DFT results

Formula & Symmetry & System & Method & Remark & Result & experiment \\
\hline
TlInBi₂O₈ & C2/m, monoclinic & - & HSE06 hybrid DFT & doubtful & directional harmonic mean hole mass ⟨1/mh*⟩⁻¹ 2.556 m_e & - \\
BaCu₂HfS₄ & I222, orthorhombic & +2.4% uniaxial deformation along [100] & DD-RSH-CAM & - & theoretical smallest valence-to-conduction band gap at the same k-point 3.112 eV & - \\
Zr₃MoRh₂ & P4/mmm, tetragonal & - & r2SCAN meta-GGA & - & density of states within about 0.2 eV of the Fermi energy 0.619 states/eV per atom; direction-averaged ωp 4.327 eV; in-plane Drude plasma frequency 4.535 eV; c-axis Drude plasma frequency 3.877 eV; orientation-averaged ρλ product 12.61 10⁻¹⁶ Ω m²; in-plane ρ0 × λ (⊥ c) 10.96 10⁻¹⁶ Ω m² & - \\
Pb₂SnSSe₂ & P3̄m1, trigonal & under biaxial strain of -1% in the (101̄0) plane & vdW-DF2 & - & theoretical band gap Eg 0.49 eV & - \\
SrMg₅P₄ & P3̄m1, trigonal & - & r2SCAN meta-GGA & - & average volume per atom 21.2 Å3/atom & - \\
BaAu₂P₄ & Fddd, orthorhombic & - & HISS & - & average volume per atom 23.3 Å3/atom & volume 22.54 Å³/atom (293 K, diffraction) \\
La₄Cu₃Ge & Pmm2, orthorhombic & - & DFT (PBEsol) & - & density of states within about 0.2 eV of the Fermi energy 1.103 states/eV per atom & - \\
ScAgZnAl & F4̄3m, cubic & - & MACE-MPA-0 (machine-learned potential) & - & longitudinal wave velocity of the polycrystalline aggregate 4.537 km/s; transverse wave speed cT in a polycrystalline solid 2.178 km/s; Debye temperature from elastic constants 282.5 K & - \\
ZrGeO₄ & Cmmm, orthorhombic & - & HSE06 hybrid DFT & - & theoretical smallest valence-to-conduction band gap at the same k-point 3.079 eV & - \\
Ag₂GeS₃ & Cmc2₁, orthorhombic & - & r²SCAN+SOC & - & formation enthalpy -0.31 eV atom⁻¹ & formation enthalpy -198 kJ/mol (298 K, EMF) \\
KVOBr₃Cl & P1, triclinic & - & r2SCAN meta-GGA & without LO-TO splitting & ω_max(Γ) 1013 1/cm & - \\
YRhIn₂ & Cmcm, orthorhombic & - & v2-sregTM & - & density of states within about 0.2 eV of the Fermi energy 0.552 states/eV per atom & - \\
Ag₂CdSiO₄ & I4̄2m, tetragonal & - & r²SCAN+rVV10 & doubtful & directional harmonic mean hole mass ⟨1/mh*⟩⁻¹ 1.794 m_e & - \\
KLiTl2O2 & Cm & - & HSE06 hybrid DFT & - & average volume per atom 21.9 Å3/atom & - \\
Ta₃Mo₃Al₂C₄ & P3̄m1, trigonal & - & SOGGA & - & theoretical band gap Eg 0.00 eV & - \\
T′-La₂CuO₄ & - & under biaxial strain of +2% in the (110) plane & DFT (PBEsol) & - & density of states within about 0.2 eV of the Fermi energy 0.122 states/eV per atom; energy relative to the unstrained structure 9.605 meV/atom; average of the two in-plane principal stresses (tension taken as positive) 5.352 GPa & - \\